Computed values

Q: What does PBEsol give for cubic TbPt4Au (F-43m)?
A: The net spin moment is 1.05 Bohr magnetons per atom.

Q: What does HSEsol give for tetragonal IrCoAl2 (P4/mmm) (under biaxial strain of +3% in the (001) plane)?
A: The net spin moment is 0.13 Bohr magnetons per atom.

Task: estimate the r2SCAN result for tetragonal CoPtAg2Al4 (P4mm) (remark: doubtful: the run may have ended in a false, metastable or unconverged electronic or spin state).
Answer: net spin moment 0.00 Bohr magnetons per atom

Q: What does r2SCAN give for trigonal La3TiAl2O9 (P-3m1)?
A: The net spin moment is 0.07 Bohr magnetons per atom.

Q: What does PBEsol give for rhombohedral Co3Cu2 (R-3m)?
A: The net spin moment is 0.96 Bohr magnetons per atom.

Q: What does r2SCAN give for orthorhombic Co2Ag3Ru3 (Amm2)?
A: The net spin moment is 0.74 Bohr magnetons per atom.

Task: estimate the HISS result for hexagonal KErS2 (P6_3/mmc).
Answer: net spin moment 0.75 Bohr magnetons per atom

Q: What does PBEsol+SOC give for orthorhombic VPdSi (Pnma)?
A: The net spin moment is 0.18 Bohr magnetons per atom.

Task: estimate the r2SCAN result for tetragonal Cr4TlGa (P4/nmm) (remark: doubtful).
Answer: net spin moment 0.03 Bohr magnetons per atom

Task: estimate the LDA result for monoclinic FeNi2S4 (C2/m) (using the FeV2S4 cell parameters).
Answer: net spin moment 0.07 Bohr magnetons per atom

Task: estimate the r2SCAN result for tetragonal Zn7CuO8 (P4/mmm) (under biaxial strain of +1% in the (110) plane).
Answer: net spin moment 0.06 Bohr magnetons per atom

Q: What does HSE06 give for tetragonal ScAgCu2F8 (I-4)?
A: The net spin moment is 0.17 Bohr magnetons per atom.

Task: estimate the HSE06 result for rhombohedral Ni3O8 (R-3).
Answer: net spin moment 0.36 Bohr magnetons per atom

Task: estimate the HSE06 result for tetragonal Y2NiO4 (I4/mmm).
Answer: net spin moment 0.00 Bohr magnetons per atom

Task: estimate the N12 result for orthorhombic VMnIrAu (Pmmm) (remark: doubtful).
Answer: net spin moment 0.42 Bohr magnetons per atom

Task: estimate the PBEsol result for tetragonal CoFeAl (I4mm).
Answer: net spin moment 1.05 Bohr magnetons per atom

Task: estimate the LDA result for cubic MnIn12 (Im-3).
Answer: net spin moment 0.27 Bohr magnetons per atom

Q: What does HSE06 give for tetragonal KNaMnH6 (P4/nmm)?
A: The net spin moment is 0.33 Bohr magnetons per atom.

Task: estimate the r2SCAN result for CrZr2NbN4 (I-4m2).
Answer: net spin moment 0.42 Bohr magnetons per atom

Task: estimate the r2SCAN result for tetragonal CmSi2 (I4_1/amd).
Answer: net spin moment 2.20 Bohr magnetons per atom

Q: What does LAK give for CoPt7Si2 (I4/mmm)?
A: The net spin moment is 0.30 Bohr magnetons per atom.

Task: estimate the PBEsol result for monoclinic RhMnNi2Se8 (C2/m) (P = 4 GPa) (remark: not the ground state).
Answer: net spin moment 0.22 Bohr magnetons per atom

Q: What does HSE06 give for rhombohedral TlPrS2 (R-3m) (using the KPrS2 cell parameters)?
A: The net spin moment is 0.50 Bohr magnetons per atom.

Q: What does LDA give for IrNi3Cu4 (Cmm2)?
A: The net spin moment is 0.07 Bohr magnetons per atom.

Experiment gives Co0.5Mn0.5B (alloy, Pnma) a saturation moment per atom of 0.4245 μB (VSM).
Task: estimate the AM05 result for orthorhombic MnCoB2 (Pmc2_1).
Answer: net spin moment 0.49 Bohr magnetons per atom

Task: estimate the PBEsol+SOC result for Ce2SeH4 (R-3m).
Answer: net spin moment 0.27 Bohr magnetons per atom

Task: estimate the SOGGA result for LTO La2NiO4.
Answer: net spin moment 0.18 Bohr magnetons per atom

Q: What does r2SCAN give for cubic TaCo2 (Fd-3m) (under biaxial strain of +0.75% in the (001) plane)?
A: The net spin moment is 1.05 Bohr magnetons per atom.

Task: estimate the HSE06 result for tetragonal FeCoPd6 (P4/mmm) (P = 10 GPa).
Answer: net spin moment 0.98 Bohr magnetons per atom

Q: What does PBEsol+SOC give for ScMnPt2 (P4/mmm)?
A: The net spin moment is 0.97 Bohr magnetons per atom.

Task: estimate the HLE16 result for trigonal ZnNi2Br6 (P-31m).
Answer: net spin moment 0.44 Bohr magnetons per atom

Q: What does r2SCAN-L give for cubic CrCo (Pm-3m) (remark: doubtful)?
A: The net spin moment is 1.51 Bohr magnetons per atom.